DFT results

alpha-tungsten diphosphide was studied in r2SCAN meta-GGA, where its cell length a equals 8.483 Å, its length of lattice vector b equals 3.189 Å and its c equals 7.475 Å. Experiment gives it a = 8.49, b = 3.162, c = 7.456 Å (alpha, monoclinic OsGe2-type, single crystal, single-crystal X-ray diffraction, on the paper's own axes).
A 2D sheet of orthorhombic diindium pentatelluride (In2Te5) (No. 36) (layer count 2) was studied in PBE+D3, where its electron affinity (EA) equals 4.06 eV.
Within DFT (PBEsol), a neutral Fe monovacancy (V_Fe) in cubic TaFe2 (No. 227) (24-atom supercell) is found to have an electronic density of states near the Fermi level (within about 0.4 eV) of 1.216 states/eV per atom, a DOS spin polarization near E_F of -6.09 % and a largest local magnetic moment (spin contribution) of 1.363 μ_B.
Within PBE+D3(BJ), trigonal In9Ga3Se6Te5S (No. 157) is found to have an atomic volume of 30.6 A^3/atom.
A 2D sheet of hexagonal boron nitride (BN) (No. 187) (layer number N = 1) was studied in DFT-LDA, where its electron affinity (EA) equals 1.47 eV. When BN (cubic, F-43m) is measured, the electron affinity is -0.3 eV.
Within MACE-MPA-0+D3(BJ) (machine-learned potential), trigonal Al4In4Te2Se3S3 (No. 156) is found to have an enthalpy of formation of -0.51 eV atom⁻¹.
Within rSCAN, half-Heusler TaFeSb is found to have a conduction-band effective mass of 0.35 m_0.
Within DFT (PBE), a 2D sheet of Bi2Sc3InSb2Te12 (remark: doubtful) is found to have a valence band maximum below the vacuum level of 5.25 eV.
orthorhombic ordered Hf0.5Ti0.5O2 (No. 31) was studied in DFT (PBEsol), where its computed band gap equals 3.48 eV. When Hf0.5Ti0.5O2 (orthorhombic, Pbcn) is measured, the optical gap is 3.42 eV (film, annealed, indirect allowed transition, XPS Hf:Ti 0.38:0.62, optical absorption).
a (010)-oriented monoclinic MnSbS2Br surface (No. 12) (3.8 Å thick layer) was studied in DFT (PBEsol), where its valence band maximum below the vacuum level equals 5.39 eV.
Within DFT-LDA, orthorhombic Cu5PdP2As2 (No. 42) (remark: doubtful: it includes the strain energy of another functional's geometry) is found to have an excess enthalpy over a mechanical mixture of Pmm2 Cu3PAs and Pmm2 Pd3PAs of 23.08 meV/atom.
A 2D sheet of monoclinic thorium tritelluride (ThTe3) (No. 11) (layer count 2) was studied in rVV10, where its electron affinity (EA) equals 5.17 eV.
Within HSEsol, the (110) surface plane of tetragonal tantalum phosphide (TaP) (No. 109) (8.3 Å thick layer) (remark: doubtful: the step to a band edge, which was taken from another method's bands, may not hold here) is found to have a computed minimum vertical band gap of 0.402 eV.
Within DFT (PBE), a substitutional Au impurity at the Ag site (Au_Ag) (site 1 of 5) in monoclinic Ag5CuSn2 (No. 6) (substituted fraction x = 1/20) (remark: doubtful: it includes the strain energy of another functional's geometry) is found to have a substitution energy of -0.15 eV.
a (001)-oriented monoclinic KSbS2 surface (No. 15) (11.9 Å thick layer) was studied in HSE06@PBE, where its valence band maximum below the vacuum level equals 5.24 eV.
a (11-20)-oriented trigonal ordered Sc0.5Al0.5N surface (No. 156) (10.0 Å thick layer) was studied in DFT (PBE) (remark: doubtful: it includes the strain energy of another functional's geometry), where its surface energy σ equals 1.48 J/m2.
Within r2SCAN+SOC, PtTl2 (I4/mcm) is found to have an electronic density of states near the Fermi level (within about 0.4 eV) of 0.406 states/eV per atom.
orthorhombic CdMgZn2O4 (No. 38) was studied in DFT (PBEsol) (remark: doubtful), where its one-third of the trace of the high-frequency dielectric tensor equals 5.314 and its isotropically averaged refractive index n(λ → ∞) equals 2.305.
Within PET-OMAD-S (machine-learned potential), rhombohedral PtCuAl4 (No. 166) is found to have a lowest Γ-point phonon frequency excluding acoustic modes (imaginary reported as negative) of 93.06 cm⁻¹.
Within DFT (PBE), a substitutional Li impurity at the Mg site (Li_Mg) in beta-NaFeO2-type magnesium silicon nitride (substituted fraction x = 1/8) is found to have a substitution energy of 2.28 eV.
Within SevenNet-l3i5 (machine-learned potential), a substitutional In impurity at the Cr site (In_Cr) in triclinic CrMn2Te3 (No. 2) (substituted fraction x = 1/4) (remark: doubtful: it relaxed to a cell whose proportions differ from the given one's by over 8%) is found to have a substitution energy of 0.08 eV.
a (010)-oriented monoclinic Sb2SSeTe surface (No. 11) (6.1 Å thick layer) was studied in HSEsol (remark: doubtful: the cell's symmetry or starting geometry may have kept it from a lower structure), where its valence band maximum below the vacuum level equals 4.95 eV.
a (111)-oriented fcc nickel surface (6.1 Å thick layer) was studied in r2SCAN meta-GGA, where its electronic density of states near the Fermi level (within about 0.2 eV) equals 0.947 states/eV per atom, its DOS spin polarization near E_F equals -69.88 % and its largest local magnetic moment (spin contribution) equals 0.895 μ_B.
Within DFT (PBEsol), a neutral Mg interstitial in wurtzite MgO (P63mc) (36-atom cell, Mg-rich) is found to have a ΔE_f of 4.62 eV.
Within DFT (PBE), Mg2Cd4ZnHgTe8 (Imm2) is found to have a conduction-band effective mass of 0.06 m_0.
Within DFT (PBEsol), a neutral Hf monovacancy (V_Hf) in vacancy-ordered double perovskite cesium hafnium chloride (36-atom supercell) (remark: doubtful) is found to have a largest local magnetic moment (spin contribution) of 0.394 μ_B.
Within DFT (PBE), a neutral As monovacancy (V_As) (site 1 of 3) in trigonal Ga6PAs3Sb2 (No. 156) (36-atom supercell) is found to have a mean outward NN displacement Δr around the defect of -0.638 Å and a largest host-atom relaxation distance of 2.505 Å.
Within DFT (PBEsol), the (11-20) surface of GaAlN2 (P3m1) (7.9 Å film) is found to have a surface energy σ of 2.13 J/m2.
Within DFT (PBE), a (010)-oriented monoclinic ordered Sn0.5Ge0.5Te surface (No. 8) (12.9 Å thick layer) is found to have a valence band maximum below the vacuum level of 4.69 eV.
a (010)-oriented monoclinic MoAg surface (No. 11) (8.2 Å thick layer) was studied in r2SCAN+SOC, where its vacuum work function equals 4.43 eV.
Within DFT (PBEsol), a (11-20)-oriented hexagonal CsVBr3 surface (No. 194) (14.9 Å thick layer) (remark: not the ground state) is found to have a vacuum work function of 3.02 eV.
monoclinic Bi2Sb6Se5STe6 (No. 6) was studied in MACE-MPA-0+D3(BJ) (machine-learned potential), where its bulk elastic modulus equals 36 GPa.